Computed values

PW91 predicts that Sc3InN4 (P4/mmm) has a heat of formation of -1.6 eV atom⁻¹.
DFT-PBE predicts that tetragonal O5 Sn1 W1 (I4mm) has a heat of formation of -1.7 eV atom⁻¹.
MACE-MPA-0 (machine-learned potential) predicts that trigonal Co1 Rh1 Ru1 (P3m1) has a heat of formation of 0.1 eV atom⁻¹.
As measured, Ni3Sn (P63/mmc) has a formation enthalpy of -93.8 kJ/mol, or -0.243 eV per atom. PET-OMat-S (machine-learned potential) predicts that Ni3Sn (R-3m) has a heat of formation of 0.3 eV atom⁻¹.
DFT-PBEsol gives orthorhombic Al2 As3 Ga2 Sb1 (Amm2) a heat of formation of -0.3 eV atom⁻¹.
When O3 Sr1 Ti1 (Pm-3m) is measured, the formation enthalpy is -1672.4 kJ/mol (298 K). DFT-PBE predicts that orthorhombic O3 Sr1 Ti1 (Imma) has a heat of formation of -3.2 eV atom⁻¹.
DFT-PBEsol predicts that RuWO5 (P4/mmm) has a heat of formation of -1.4 eV atom⁻¹.
PET-OMat-S (machine-learned potential) gives Fe2CoPt (Pmmm) (remark: doubtful: it relaxed to a cell whose proportions differ from the given one's by over 8%) a heat of formation of -0.1 eV atom⁻¹.
In experiments on O1 Sn1 (P4/nmm), the formation enthalpy is -280.7 kJ/mol (298 K). DFT (LDA) predicts that orthorhombic O1 Sn1 (Cmc2_1) (remark: doubtful: it includes the strain energy of another functional's geometry) has a heat of formation of -1.4 eV atom⁻¹.
PET-OMat-S (machine-learned potential) gives tetragonal Al1 In2 P2 Sb1 (I4mm) a heat of formation of 0.0 eV atom⁻¹.
rev-vdW-DF2 predicts that orthorhombic B1 Ga1 N1 P1 (Pmm2) has a heat of formation of 0.4 eV atom⁻¹.
PET-OMAD-S (machine-learned potential) predicts that tetragonal Br1 Cu2 N1 (P-4m2) has a heat of formation of 0.4 eV atom⁻¹.
DFT (LDA) predicts that orthorhombic Mo1 W1 (Cmmm) (remark: doubtful: it includes the strain energy of another functional's geometry) has a heat of formation of 0.0 eV atom⁻¹.
DFT-r2SCAN gives orthorhombic Hf1 Nb2 O8 Zr1 (C222) (remark: doubtful: it includes the strain energy of another functional's geometry) a heat of formation of -3.1 eV atom⁻¹.
DFT-PBE predicts that trigonal Fe5 Mn1 Se6 (P-3m1) (remark: doubtful: it includes the strain energy of another functional's geometry) has a heat of formation of 0.0 eV atom⁻¹.
DFT-PBEsol gives rhombohedral Co1 O3 Y1 (R-3c) a heat of formation of -2.3 eV atom⁻¹.
PET-MAD-S 1.6 (machine-learned potential) predicts that rhombohedral Al1 In4 P3 Sb2 (R3m) has a heat of formation of -0.3 eV atom⁻¹.
DFT-PBEsol predicts that cubic Hf1 O6 Sn1 Sr2 (Fm-3m) has a heat of formation of -2.9 eV atom⁻¹.
DFT-PBE gives trigonal Co5 Cu1 Ni2 (P3m1) (remark: doubtful: it includes the strain energy of another functional's geometry) a heat of formation of 0.0 eV atom⁻¹.
WC predicts that an atomically thin sheet of Bi6 S1 Se4 Te4 (remark: doubtful: it includes the strain energy of another functional's geometry) has a heat of formation of -0.3 eV atom⁻¹.
PBE+D3(BJ) gives Ba2C (R-3m) a heat of formation of 0.5 eV atom⁻¹.
r2SCAN+rVV10 gives 1T-RhTe2 (P-3m1) (remark: doubtful: it includes the strain energy of another functional's geometry) a heat of formation of -0.4 eV atom⁻¹.
Experiment gives GaTe (C2/m) a formation enthalpy of -78.8 kJ/mol (298 K, calorimetry). DFT (LDA) predicts that ε-GaTe has a heat of formation of -0.3 eV atom⁻¹.
TPSS predicts that monoclinic Al3 In1 N6 Sc2 (Cm) (remark: doubtful: it includes the strain energy of another functional's geometry) has a heat of formation of -1.2 eV atom⁻¹.
MACE-MPA-0+D3(BJ) (machine-learned potential) predicts that tetragonal Ba1 Cu4 O4 Sr1 (I-4m2) has a heat of formation of -1.4 eV atom⁻¹.
DFT-PBEsol predicts that Sn2GeSiO8 (Cmmm) has a heat of formation of -2.0 eV atom⁻¹.
DFT-PBEsol gives trigonal C3 Ta2 Zr1 (P-3m1) a heat of formation of -0.8 eV atom⁻¹.
DFT-PBE gives RuPtCu2Al8 (C222) (remark: doubtful: it includes the strain energy of another functional's geometry) a heat of formation of -0.4 eV atom⁻¹.
DFT-PBEsol gives monoclinic Al1 As1 Fe1 Mn1 (P2_1) a heat of formation of -0.2 eV atom⁻¹.
DFT-PBE predicts that tetragonal Al1 Cu2 Pt2 (I4/mmm) has a heat of formation of -0.5 eV atom⁻¹.
DFT-PBEsol predicts that rhombohedral Hg5 S1 Se4 (R3m) has a heat of formation of -0.2 eV atom⁻¹.
PET-MAD-S 1.6 (machine-learned potential) predicts that Cs2CuBiF6 (P4/mmm) has a heat of formation of -2.4 eV atom⁻¹.